DFT results

| crystal | space group | system | method | remark | result | experiment |
|---|---|---|---|---|---|---|
| ordered ZnSe0.5Te0.5 | P3m1, #156 | - | AM05 | - | elastic constant C13 39.06 GPa; elastic constant C33 112.4 GPa; elastic constant C44 20.05 GPa; Poisson's ratio (Hill average) 0.328; longitudinal speed of sound in a polycrystal 4.098 km/s; transverse speed of sound in a polycrystal 2.075 km/s | - |
| ordered W0.25Mo0.75S0.25Se1.75 | - | two-dimensional crystal, biaxially strained in plane by +1% | DFT (r2SCAN) | doubtful | hole mass (harmonic mean over directions) 0.528 m_e | - |
| ordered InP0.5As0.5 | P-4m2, #115 | - | hybrid DFT (HSE06) | - | calculated smallest direct gap 0.925 eV | - |
| WNbS4 | P-6m2, #187 | -0.5% isotropic strain within the (0001) plane | PBE+D3(BJ) | - | lattice constant a 3.208 Å; lattice constant c 12.00 Å; density 6.285 g/cm³; mean distance to the nearest neighbour 2.431 Å; shortest distance from Nb to its first shell of neighbours 2.445 Å; longest distance from Nb to its first shell of neighbours 2.445 Å | - |
| ordered PbSe0.75S0.25 | Pm-3m, #221 | - | DFT (r2SCAN) | - | volume 28.8 Å³ per atom | - |
| MnRhCuSn | F-43m, #216 | at p = 15 GPa | DFT-PBEsol | - | lattice constant a 6.005 Å; density 10.43 g/cm³; mean distance to the nearest neighbour 2.600 Å; mean distance from the Cu site to its 8 nearest neighbours 2.600 Å | - |
| ordered Ta0.5Nb0.5C | P-6m2, #187 | at p = 5 GPa | PET-OMAD-S (machine-learned potential) | - | lowest optical phonon at the zone centre (negative if imaginary) 175.3 cm⁻¹ | - |
| ordered Ga0.5Al0.5Sb0.25As0.75 | Cm, #8 | ε_biax = +2.25% in the (010) plane, all other strains zero | DFT-PBE | - | energy relative to the unstrained cell 10.75 meV/atom; mean in-plane stress, positive in tension 2.976 GPa | - |
| Cd2Zn2Se2TeS | P3m1 | - | DFT-PBEsol | - | volume 25.7 Å³ per atom | - |
| YScAl2N4 | Pmmm, #47 | - | MACE-MPA-0 (machine-learned potential) | without LO-TO splitting | top optical phonon 686 cm⁻¹ | - |
| InAlO3 | - | sheet | DFT-PBEsol | - | mean distance to the nearest neighbour 1.970 Å; height between the outermost atoms 4.808 Å; lattice constant a 3.103 Å; mean distance from the In site to its 4 nearest neighbours 2.033 Å | - |
| MnTe | P63/mmc | +1.5% shear strain between [0001] and [1-100] | DFT-PBEsol | - | mean Fermi velocity 3.311 10⁵ m/s; largest spin moment on one atom 3.744 μB; energy relative to the unstrained cell 0.466 meV/atom; shear stress 0.479 GPa | unstrained MnTe (NiAs type, P63/mmc): ordered moment 5 μB (for Mn) |
| Ca2SnO4 | Pbam, #55 | same cell size and shape as Ca2PbO4 | DFT (r2SCAN) | - | mean distance to the nearest neighbour 2.189 Å; mean distance from the Sn site to its 6 nearest neighbours 2.143 Å | - |
| Mn3Ga | Pm-3n, #223 | - | WC | not the ground state; doubtful: it includes the strain energy of another functional's geometry | energy of formation -0.02 eV per atom | - |
| NiSi2 | I4/mmm, #139 | - | DFT (LDA) | - | volume 12.2 Å³ per atom | NiSi2 (Fm-3m): volume 13.17 Å³/atom (diffraction) |
| InP | - | ε_biax = +1% in the (001) plane, all other strains zero | PBEsol+D3(BJ) | - | energy relative to the unstrained cell 2.536 meV/atom; mean in-plane stress, positive in tension 1.462 GPa | - |
| KRbCu2O3 | R-3m, #166 | at p = 3 GPa | DFT (LDA) | - | volume 19.2 Å³ per atom | - |
| B2 NiAl | Pm-3m | +0.75% biaxial strain in the (001) plane | EAM (force field) | - | volume 11.4 Å³ per atom | unstrained NiAl (Pm-3m): volume 11.96 Å³/atom (diffraction) |
| FeCoPtNi | Pmmm, #47 | - | PET-OMat-S (machine-learned potential) | without LO-TO splitting | top optical phonon 240 cm⁻¹ | - |
| ordered In0.5Al0.5N | P3m1, #156 | -0.5% isotropic strain within the (0001) plane | DFT-PBEsol | - | lattice constant a 3.291 Å; lattice constant c 5.465 Å; density 5.503 g/cm³; mean distance to the nearest neighbour 1.950 Å; shortest distance from N to its first shell of neighbours 1.865 Å; longest distance from N to its first shell of neighbours 2.174 Å | - |
| MoCu5 | R-3c, #167 | - | MACE-MPA-0 (machine-learned potential) | without LO-TO splitting | top optical phonon 229 cm⁻¹ | - |
| Ag4MnO3 | Ama2, #40 | - | PBE+U | - | lattice constant a 7.918 Å; lattice constant b 5.987 Å; lattice constant c 10.70 Å | - |
| Hf2TiC3 | P-3m1, #164 | - | PET-OMAD-S (machine-learned potential) | - | lowest optical phonon at the zone centre (negative if imaginary) 115.7 cm⁻¹ | - |
| Cu15Al4 | P4/mmm, #123 | +4.5% isotropic strain within the (001) plane | DFT (r2SCAN) | - | density of states within about 0.4 eV of the Fermi level 0.295 states/eV per atom; mean in-plane stress, positive in tension 1.535 GPa | - |